DFT results

With DFT (PBE), we obtain for AlB2-type zirconium diboride (P6/mmm, no. 191) a volume per atom of 10 A^3/atom. In the lab, it shows a volume of 10.18 Å³/atom (diffraction). With PBE+D3(BJ), we obtain for CuMgPCl (R3m, no. 160) (with the lattice vectors of MgMnPCl) a density of states within about 0.2 eV of the Fermi energy of 0.346 states/eV per atom and a Fermi-surface average of vF of 4.888 10⁵ m/s.